Formula	Space group	Case	observed	Method	Remark	Result
LuTaO<sub>4</sub> (lutetium tantalate)	C2/m, no. 12	-	LuTaO4 (P2/c): volume = 11.92 Å³/atom (diffraction)	DFT (r2SCAN)	-	volume per atom 15 Å3/atom
Zr<sub>5</sub>Cu<sub>3</sub>	P4/mmm, no. 123	neutral vacancy on the Cu sublattice (12-fold site), cell size N<sub>atoms</sub> = 32	-	hybrid DFT (HSE06)	doubtful: the cells may differ in a second way, such as a distortion that only some of them made, so their differences needn't come from the stated change	density of states N(E) averaged over approximately E<sub>F</sub> ± 0.4 eV 0.697 states/eV per atom
Zr<sub>4</sub>NbC<sub>4</sub>	I4/m, no. 87	(001)-oriented surface, 9.3 Å thick film	-	hybrid DFT (HSE06)	-	calculated energy gap 0.0 eV
LaPtPdIn	P6<sub>3</sub>mc, no. 186	(10-10)-oriented surface, 8.0 Å thick film	-	DFT (r2SCAN)	-	calculated energy gap 0.0 eV
Mg2CdS2Se	Cmc21	(100) surface, 6.2 Å film	-	DFT (LDA)	-	conduction band minimum below the vacuum level 3.6 eV
HgSn<sub>3</sub>SbAs	P2<sub>1</sub>/m, no. 11	(010)-oriented surface, 8.2 Å thick film	-	hybrid DFT (HSE06)	-	calculated energy gap 0.0 eV
Zr<sub>5</sub>Ni<sub>2</sub>	C2/c, no. 15	-	-	TM	-	density of states N(E) averaged over approximately E<sub>F</sub> ± 0.4 eV 1.161 states/eV per atom
Hf<sub>2</sub>NiZnN	P4/nmm, no. 129	(100)-oriented surface, 10.2 Å thick film	-	hybrid DFT (HSE06)	-	calculated energy gap 0.0 eV